Compound & Space group & Case & Functional & Remark & Result & experiment \\
\hline
Ir$_7$Sc$_4$Ge$_6$ & Im-3m, no. 229 & - & DFT (r2SCAN) & - & DOS within ~0.4 eV of E$_F$ 0.373 states/eV per atom & - \\
AgCu3In & P-1 & - & DFT (r2SCAN) & - & DOS within ~0.4 eV of E$_F$ 0.289 states/eV per atom & - \\
Ta$_2$HfGe$_2$ & P4/mbm, no. 127 & germanium-site gallium (GaGe), on 1 of 12 sublattice sites & DFT (PBEsol) & - & DOS within ~0.4 eV of E$_F$ 0.304 states/eV per atom & - \\
Y2MnPt3Ga4 & P-4m2 & - & SOGGA & - & DOS within ~0.4 eV of E$_F$ 0.578 states/eV per atom; spin polarization ratio near the Fermi energy -10.42 %; max. atomic spin moment m$_s$ 2.929 μB & - \\
Ta2W2S7Te & P1 & neutral W vacancy (6-fold site), 24-atom cell & r²SCAN+D3(BJ) & doubtful: the cell, or its vacuum, may be too small for this result & DOS within ~0.4 eV of E$_F$ 0.317 states/eV per atom & - \\
Ni$_2$VSi$_3$ & P-4m2, no. 115 & - & optPBE-vdW & - & DOS within ~0.4 eV of E$_F$ 0.654 states/eV per atom & - \\
Ga$_2$CoTaZr$_5$ & Ama2, no. 40 & widely separated impurity pair & hybrid DFT (HSE06) & - & DOS within ~0.4 eV of E$_F$ 0.756 states/eV per atom & - \\
Ru3Pt2 & I4/mmm & Ga substituting for Pt, 1 in 10 & DFT (PBEsol) & - & DOS within ~0.4 eV of E$_F$ 1.041 states/eV per atom & - \\
Zr$_6$C$_3$N & C2, no. 5 & - & hybrid DFT (HSE06) & - & DOS within ~0.4 eV of E$_F$ 0.353 states/eV per atom; enthalpy of mixing ΔH$_{mix}$ from the Immm end members Zr$_3$N$_2$ and Zr$_3$C$_2$ -17.48 meV/atom & - \\
Al$_8$Fe$_4$Ca & I4/mmm, no. 139 & - & DFT (r2SCAN) & - & DOS within ~0.4 eV of E$_F$ 0.450 states/eV per atom; spin polarization ratio near the Fermi energy -37.10 %; max. atomic spin moment m$_s$ 2.138 μB & ordered moment 0.714 μB (for Fe, 4 K, neutron powder diffraction) \\
GeSi$_3$C$_3$Sn & Pm, no. 6 & - & DFT (PBEsol) & - & DOS within ~0.4 eV of E$_F$ 0.122 states/eV per atom & - \\
Al$_3$Co$_3$Si & R-3m, no. 166 & - & BLYP & - & DOS within ~0.4 eV of E$_F$ 0.573 states/eV per atom; spin polarization ratio near the Fermi energy -1.37 %; max. atomic spin moment m$_s$ 0.231 μB & - \\
InZr$_3$ & P6$_3$/mmc, no. 194 & indium-site cadmium (CdIn) (site 2 of 2), on 1 of 8 sublattice sites & DFT (r2SCAN) & - & DOS within ~0.4 eV of E$_F$ 0.926 states/eV per atom & - \\
ordered PdGa$_{0.25}$Al$_{0.75}$ & R3, no. 146 & neutral antisite gallium on the palladium sublattice (GaPd) (13-fold site), supercell of 32 atoms & r²SCAN-L & - & DOS within ~0.4 eV of E$_F$ 0.183 states/eV per atom & - \\
Pt3Al & I4/mcm & Pd substituting for Al, 25% Pd & hybrid DFT (HSE06) & - & DOS within ~0.4 eV of E$_F$ 0.636 states/eV per atom & - \\
GaMnTiC & P-6m2, no. 187 & - & DFT (r2SCAN) & - & DOS within ~0.4 eV of E$_F$ 0.603 states/eV per atom; max. atomic spin moment m$_s$ 2.288 μB & - \\
IrCa$_4$(001) slab & I4$_1$/amd, no. 141 & 4.0 Å thick & vdW-DF3-opt2 & - & DOS within ~0.4 eV of E$_F$ 0.676 states/eV per atom & - \\
Ni$_3$Ru$_4$Ir & P2/m, no. 10 & - & DFT (PBEsol) & - & DOS within ~0.4 eV of E$_F$ 1.308 states/eV per atom & - \\
Mo3SnS7Te & P3m1 & Sc substituting for Mo (site 1 of 3), 1 in 9 & r²SCAN+rVV10 & - & DOS within ~0.4 eV of E$_F$ 0.158 states/eV per atom & - \\
Rh$_2$BaSb & R-3m, no. 166 & - & r²SCAN+rVV10 & - & DOS within ~0.4 eV of E$_F$ 0.463 states/eV per atom & - \\
AlInSc$_2$C & P4/mmm, no. 123 & - & DFT (r2SCAN) & - & DOS within ~0.4 eV of E$_F$ 0.225 states/eV per atom & - \\
LaIr4B4 & P42/n & Al substituting for B, 1 in 16 & DFT (PBEsol) & - & DOS within ~0.4 eV of E$_F$ 0.305 states/eV per atom & - \\
Ni$_6$VSi & P4/mmm, no. 123 & neutral antisite vanadium on the nickel sublattice (next to 8 Ni, 2 Si and 2 V), supercell of 32 atoms & DFT (r2SCAN) & - & DOS within ~0.4 eV of E$_F$ 0.788 states/eV per atom & - \\
1T-SiTe$_2$ & P-3m1, no. 164 & silicon-site aluminum (AlSi), Al doping level: 11.1% & MS0 & doubtful & DOS within ~0.4 eV of E$_F$ 0.344 states/eV per atom & - \\